Calculated properties

Ba3La4O9 (space group R3) / HSE06 / calculated smallest direct gap: 4.38 eV / calculated band-gap energy (incl. SOC): 4.33 eV
NiAgAu (space group P4/nmm) / r2SCAN / CIELAB lightness L*: 85 / a* value: 2 / CIE b*: 6 / chroma (C*ab): 6
Ni6GeSb (space group P4/mmm) / r2SCAN / average atomic basin volume of nickel from Bader analysis: 11.0 Å³ / average atomic basin volume of germanium from Bader analysis: 12.6 Å³ / average atomic basin volume of antimony from Bader analysis: 15.8 Å³
CuMgInTe3 (space group Cm) / r²SCAN+rVV10 / magnitude of the Mg quadrupole coupling constant: 1.86 MHz / highest Mg NQR frequency: 0.513 MHz / principal EFG component Vzz at the In site: -4.95 ×10²¹ V/m² / In quadrupolar asymmetry parameter ηQ: 0.71 / magnitude of the In quadrupole coupling constant: 92.4 MHz / highest In NQR frequency: 14.7 MHz
InRuF6 (space group R-3) / r2SCAN / depth of the other spin channel's band edge below the valence band maximum: 0.43 eV / opposite-spin CBM relative to the overall CBM: 0.85 eV
NiRhCu6 (space group Amm2) / r2SCAN / volume-specific absorption cross-section σ_abs/V of a small sphere in H₂O (400–700 nm): 16 μm²/μm³ / volume-specific absorption cross-section σ_abs/V of a small sphere in H₂O (700–1350 nm): 3.3 μm²/μm³
RbEuSb (space group P4/nmm) / r²SCAN+rVV10 / Eu atomic magnetic moment μ(Eu): 6.91 Bohr magnetons / Sb atomic magnetic moment μ(Sb): -0.07 Bohr magnetons
Rb2MgHgF6 (space group Fm-3m) / r²SCAN shifted to the HSE06 gap / absorption threshold for vertical transitions at α = 10 μm⁻¹: 6.48 eV / direct contribution to the absorption coefficient at 589 nm: 0.00 per μm / ideal solar cell efficiency η (thickness L = 0.5 μm, direct absorption): 0.0 %
Ir2MnGa (space group Fm-3m) / r2SCAN / formation enthalpy: -0.50 eV per atom
La5Rh2Ga5 (space group C2/m) / r2SCAN / interband ε2 at 3 eV: 12 / interband ε2 at 5 eV: 7.1
LaCo3Zn2 (space group P6/mmm) / r2SCAN / unscreened plasma frequency: 4.45 eV / Fermi velocity vF (rms): 5.49 ×10⁵ m/s / electrical resistivity times electron MFP: 14.6 ×10⁻¹⁶ Ω m² / lowest free-carrier plasma energy: 3.61 eV / plasma frequency along the direction where it is highest: 5.77 eV / ρ × λ (best axis): 9.82 ×10⁻¹⁶ Ω m²
Ba3Au2Sb2 (space group C2/m) / r²SCAN+rVV10 / reflectance at a wavelength of 450 nm: 37 % / reflectance at a wavelength of 550 nm: 34 % / reflectance at a wavelength of 633 nm: 31 % / reflectance at a wavelength of 650 nm: 31 %
LiAg2CuBr4 (space group Pmn21) / r²SCAN+rVV10 / me* along c: 0.27 mₑ / electron effective mass along b: 0.30 mₑ / effective electron mass in the a direction: 0.31 mₑ
lithium neodymium tetraphosphate (LiNdP4O12) (space group C2/c) / r2SCAN / 5d orbital population per Nd atom (occupied states): 1.1 / normalized first moment of the occupied Nd 5d projected density of states about the VBM: -3.10 eV / 3p orbital population per P atom (occupied states): 1.1 / normalized first moment of the occupied P 3p projected density of states about the VBM: -5.32 eV / 2p orbital population per O atom (occupied states): 5.0 / normalized first moment of the occupied O 2p projected density of states about the VBM: -2.46 eV
Sc4Rh2PtGa (space group R-3m) / r2SCAN / nearest-neighbour Sc–Pt distance: 2.80 Å / nearest-neighbour Sc–Rh distance: 2.81 Å / nearest-neighbour Sc–Ga distance: 2.84 Å
Cu5AlSi (space group Cmcm) / r2SCAN / PDOS(EF) of copper 3d orbitals per eV per atom of Cu: 0.077 / PDOS(EF) of aluminum 3p orbitals per eV per atom of Al: 0.43 / PDOS(EF) of silicon 3p orbitals per eV per atom of Si: 0.26
K2Po5 (space group C2/m) / r²SCAN+rVV10 / ρλ along the worst axis: 456 ×10⁻¹⁶ Ω m²
melilite-type Ba2MnSi2O7 / r²SCAN+U / ⟨μ_spin(Mn)⟩ including induced moments: 5 Bohr magnetons
AgBSe2 (space group C2/c) / HSE06 / calculated smallest direct gap: 2.16 eV / calculated band-gap energy (incl. SOC): 1.72 eV
Y4AsPSe2 (space group P2/m) / r2SCAN / interband ε2 at 3 eV: 5.6 / interband ε2 at 5 eV: 8.0
C4H11Br2N (space group Pnma) / r²SCAN+rVV10 / cell volume per atom: 10.5 A^3/atom; vs lab value: volume = 10.80 Å³/atom (115 K, diffraction)
LaYGa3 (space group Cmcm) / r2SCAN / reflection dip wavelength λ_dip: 560 nm / dip reflectance: 42 %
Ni2Pt6Sn (space group C2/m) / r2SCAN / 3d orbital population per Ni atom (occupied states): 8.7 / EF-referenced center of mass of the occupied Ni 3d partial DOS: -2.05 eV / 5d orbital population per Pt atom (occupied states): 9.0 / EF-referenced center of mass of the occupied Pt 5d partial DOS: -3.59 eV / 5s orbital population per Sn atom (occupied states): 1.3 / EF-referenced center of mass of the occupied Sn 5s partial DOS: -9.01 eV
Pd4Se (space group P-421c) / r2SCAN / CIELAB lightness L*: 75 / a* value: 4 / CIE b*: 3 / chroma (C*ab): 4